1. CsCl-type TiRu, +3% strain applied along the [001] axis: GGA-PBEsol ρ_calc 8.628 g/cc, mean NN distance 2.651 Å, shortest bond length from Ru to its first coordination sphere 2.651 Å, longest Ru–neighbour distance in the first coordination sphere 2.651 Å, mean transverse normal strain -0.729 %
2. ZrSSe (space group No. 12): PBE+D3(BJ) ρ_calc 4.820 g/cc, mean NN distance 2.599 Å, unit-cell parameter a 13.39 Å, b-axis lattice constant 3.682 Å, unit-cell edge length c 6.377 Å, conventional-cell β 117.5 degrees
3. Pt: GGA-PBEsol ρ_calc 21.52 g/cc, mean NN distance 2.771 Å, unit-cell parameter a 3.919 Å, average of the 12 shortest interatomic distances from the Pt site 2.771 Å [expt.: density = 21.4 g/cm³ (cubic), a = 3.92 Å (fcc)]
4. In3Al2P5 (space group R3m): GGA-PBE ρ_calc 3.817 g/cc, mean NN distance 2.454 Å, unit-cell parameter a 4.080 Å, unit-cell edge length c 50.08 Å, average of the 4 shortest interatomic distances from the In site 2.546 Å
5. WC2SiO8 (space group Pm): r²SCAN ρ_calc 4.758 g/cc, mean NN distance 1.474 Å, unit-cell parameter a 5.238 Å, b-axis lattice constant 2.508 Å, unit-cell edge length c 9.727 Å, conventional-cell β 96.27 degrees
6. ZrNbC2 (space group No. 166): r²SCAN ρ_calc 7.137 g/cc, mean NN distance 2.285 Å, unit-cell parameter a 3.248 Å, unit-cell edge length c 31.81 Å, average of the 6 shortest interatomic distances from the Zr site 2.330 Å
7. InBaF3 (space group Pm-3m): GGA-PBE ρ_calc 4.681 g/cc, mean NN distance 2.591 Å, unit-cell parameter a 4.786 Å, average of the 6 shortest interatomic distances from the In site 2.393 Å
8. SrCaZrMnO6 (space group No. 47): GGA-PBEsol ρ_calc 5.041 g/cc, mean NN distance 2.079 Å, unit-cell parameter a 4.007 Å, b-axis lattice constant 5.508 Å, unit-cell edge length c 5.521 Å, average of the 6 shortest interatomic distances from the Zr site 2.031 Å
9. SnSrTiZrO6 (space group No. 216): GGA-PBEsol ρ_calc 5.674 g/cc, mean NN distance 2.136 Å, unit-cell parameter a 8.024 Å, average of the 12 shortest interatomic distances from the Sn site 2.838 Å
10. KInP2O7 (space group No. 5): GGA-PBEsol ρ_calc 3.076 g/cc, mean NN distance 1.700 Å, unit-cell parameter a 7.299 Å, b-axis lattice constant 8.844 Å, unit-cell edge length c 5.534 Å, conventional-cell β 97.75 degrees
11. half-Heusler NbFeSb: GGA-PBE ρ_calc 8.495 g/cc, mean NN distance 2.580 Å, unit-cell parameter a 5.958 Å, average of the 8 shortest interatomic distances from the Fe site 2.580 Å [expt.: a = 5.956 Å (300 K, powder XRD)]
12. YAlO3 (space group No. 167): GGA-PBEsol ρ_calc 5.394 g/cc, mean NN distance 1.959 Å, unit-cell parameter a 5.265 Å, unit-cell edge length c 12.61 Å, average of the 6 shortest interatomic distances from the Y site 2.424 Å [expt.: YAlO3 (perovskite, Pnma): density = 5.37 g/cm³ (single crystal)]
13. Sr2RuSnO6 (space group No. 87): GGA-PBE (remark: not the ground state) ρ_calc 6.197 g/cc, mean NN distance 2.130 Å, unit-cell parameter a 5.671 Å, unit-cell edge length c 8.181 Å, average of the 6 shortest interatomic distances from the Ru site 2.019 Å
14. Mg2SnSiO6 (space group No. 8): r²SCAN ρ_calc 4.178 g/cc, mean NN distance 1.831 Å, b-axis lattice constant 3.040 Å, unit-cell edge length c 5.793 Å, conventional-cell β 99.79 degrees, average of the 4 shortest interatomic distances from the Sn site 1.936 Å
15. Mg2SiO4 (space group No. 164): GGA-PBEsol ρ_calc 3.192 g/cc, mean NN distance 1.774 Å, unit-cell parameter a 5.940 Å, unit-cell edge length c 4.792 Å, closest interatomic contact involving magnesium 2.045 Å [expt.: Mg2SiO4 (olivine, Pnma): density = 3.22 g/cm³]
16. VCr (space group No. 221): GGA-PBEsol ρ_calc 7.182 g/cc, mean NN distance 2.491 Å, unit-cell parameter a 2.876 Å, average of the 8 shortest interatomic distances from the Cr site 2.491 Å